{"formula": "RbK2AuO", "sg": "P4/mmm", "xc": "PBE", "average volume per atom [Å³ per atom]": 32.3}
{"formula": "(11-20) wurtzite CdSe surface", "case": "6.4 Å film", "xc": "r2SCAN", "ionisation energy [eV]": 6.09, "experiment": "CdSe (P63mc): ionisation energy 6.6 eV (photoemission threshold)"}
{"formula": "InLiS2", "sg": "R3m, no. 160", "xc": "PBEsol", "E_form [eV atom⁻¹]": -0.91}
{"formula": "W2Ta4CN5", "sg": "Pm, no. 6", "case": "O substitutional on N (site 5 of 5), 1 in 10", "xc": "WC", "density of states within about 0.4 eV of the Fermi energy [states/eV per atom]": 0.345}
{"formula": "TiTaSi4", "sg": "C2", "case": "Sb substituting for Si (site 1 of 4), 1 in 20", "xc": "PBEsol", "density of states within about 0.4 eV of the Fermi energy [states/eV per atom]": 0.457}
{"formula": "(010) Zn2MgSeTe2 surface", "sg": "Imm2, no. 44", "case": "6.4 Å film", "xc": "PBE", "ionisation energy [eV]": 5.20}
{"formula": "AlGa5As6", "sg": "R3, no. 146", "case": "neutral vacant Al site, 48-atom cell", "xc": "HSE06+D3(BJ)", "remark": "doubtful", "total magnetization of the cell [Bohr magnetons]": 1}
{"formula": "(010) Al2Ga2P3As surface", "sg": "Cm, no. 8", "case": "5.9 Å film", "xc": "WC", "CBM depth below vacuum [eV]": 4.45}
{"formula": "MoWSe4", "sg": "Pmma, no. 51", "case": "2D form, 1 layer", "xc": "optB88-vdW", "energy of cleavage [J/m²]": 0.41}
{"formula": "Sc2InN3", "sg": "Immm", "case": "(010) surface, 6.8 Å film", "xc": "PBEsol", "E_surf [J/m²]": 1.12}
{"formula": "NaI", "case": "(110) surface slab, about 11 Å thick, with Ag for the outermost Na", "xc": "PBEsol+D3(BJ)", "CBM depth below vacuum [eV]": 4.33}
{"formula": "HfZrSe4", "sg": "P-3m1", "case": "Cl substituting for Se (site 4 of 4), 1 in 24", "xc": "r²SCAN+rVV10", "remark": "doubtful", "total magnetization of the cell [Bohr magnetons]": 0.456, "largest single-site spin moment (m_max) [Bohr magnetons]": 0.092}
{"formula": "YSc4In2N7", "sg": "Cm", "case": "neutral Sc vacancy (site 4 of 4), 28-atom cell", "xc": "PBEsol", "total magnetization of the cell [Bohr magnetons]": 1.029, "largest single-site spin moment (m_max) [Bohr magnetons]": 0.188}
{"formula": "NbFeSb", "sg": "F-43m", "case": "(110) surface, 8.4 Å film", "xc": "SevenNet-0 (machine-learned potential)", "E_surf [J/m²]": 1.27}
{"formula": "GaS", "sg": "P-6m2, no. 187", "xc": "PBE+D3(BJ)", "unit-cell parameter a [Å]": 3.608, "unit-cell edge length c [Å]": 15.38, "density [g/cm3]": 3.900, "mean nearest-neighbour (NN) spacing [Å]": 2.355, "mean interlayer spacing ⟨d⟩ [Å]": 7.690, "experiment": "GaS (hexagonal, P63/mmc): density 3.75 g/cm³"}
{"formula": "GaIn3O6", "sg": "R3, no. 146", "xc": "MACE-MPA-0+D3(BJ) (machine-learned potential)", "average volume per atom [Å³ per atom]": 12.1}
{"formula": "(110) zinc blende InN surface", "case": "14.1 Å film", "xc": "LDA", "computed E_g^dir [eV]": 0.306, "experiment": "bulk InN (zincblende, F-43m): band gap 0.61 eV (direct)"}
{"formula": "ZnSiO3", "sg": "R32, no. 155", "case": "neutral vacant Zn site, 40-atom cell", "xc": "PBE", "total magnetization of the cell [Bohr magnetons]": 1.946, "largest single-site spin moment (m_max) [Bohr magnetons]": 0.193}
{"formula": "Al3GaO6", "sg": "R3", "xc": "LAK", "remark": "doubtful: it includes the strain energy of another functional's geometry", "E_form [eV atom⁻¹]": -3.04}
{"formula": "In2Li2Rb3CsCl12", "sg": "R3m, no. 160", "xc": "vdW-DF", "computed band gap [eV]": 2.82}
{"formula": "Zn2TeSe", "sg": "Pmc21", "xc": "Stillinger-Weber (force field)", "B_0 [GPa]": 74}
{"formula": "Mg5In", "sg": "P-62m", "case": "(10-10) surface, 19.2 Å film", "xc": "PBE", "E_surf [J/m²]": 0.72}
{"formula": "HgMg3S2Se2", "sg": "P3m1", "case": "(11-20) surface, 8.3 Å film", "xc": "MACE-MPA-0 (machine-learned potential)", "E_surf [J/m²]": 0.36}
{"formula": "sinoite (Si2N2O)", "xc": "LAK", "remark": "doubtful: it includes the strain energy of another functional's geometry", "E_form [eV atom⁻¹]": -1.85, "experiment": "formation enthalpy -1.917 eV/atom (sinoite, 298.15 K)"}
{"formula": "(010) TiZrGe2 surface", "sg": "Amm2, no. 38", "case": "5.8 Å film", "xc": "LDA", "density of states within about 0.2 eV of the Fermi energy [states/eV per atom]": 0.756}
{"formula": "Al6SbP2As3", "sg": "Cm, no. 8", "xc": "PBEsol", "remark": "doubtful: it includes the strain energy of another functional's geometry", "mixing enthalpy with respect to R3m Al2PAs and R3m Al2SbAs [meV atom⁻¹]": 0.081}
{"formula": "(110) Ag3Br2I surface", "sg": "I4/mmm, no. 139", "case": "5.8 Å film", "xc": "PBE+D3", "CBM depth below vacuum [eV]": 3.77}
{"formula": "(11-20) AlGa3InP5 surface", "sg": "R3m, no. 160", "case": "7.8 Å film", "xc": "r2SCAN", "mean nearest-neighbour (NN) spacing [Å]": 2.350, "slab thickness d between the centres of the outermost atoms [Å]": 6.832, "minimum atomic pair distance r_min [Å]": 2.313}
{"formula": "ZnCd5S3Se3", "sg": "P3m1, no. 156", "xc": "PBEsol", "computed maximum gap around the Fermi energy [eV]": 0.558, "computed energy gap between occupied and unoccupied states [eV]": 0.558}
{"formula": "orthorhombic CoMnSi", "sg": "Pnma, no. 62", "xc": "LDA", "net magnetization [μB per atom]": 1.08}
{"formula": "Ge7C", "sg": "P-43m, no. 215", "xc": "MACE-MPA-0 (machine-learned potential)", "polycrystalline longitudinal sound velocity [km/s]": 4.645, "transverse acoustic velocity v_T in polycrystalline form [km/s]": 2.313, "θ_D from elastic constants [K]": 285.0}
{"formula": "Sn3S2Se4", "sg": "R3", "xc": "LDA", "computed E_g^dir [eV]": 0.863}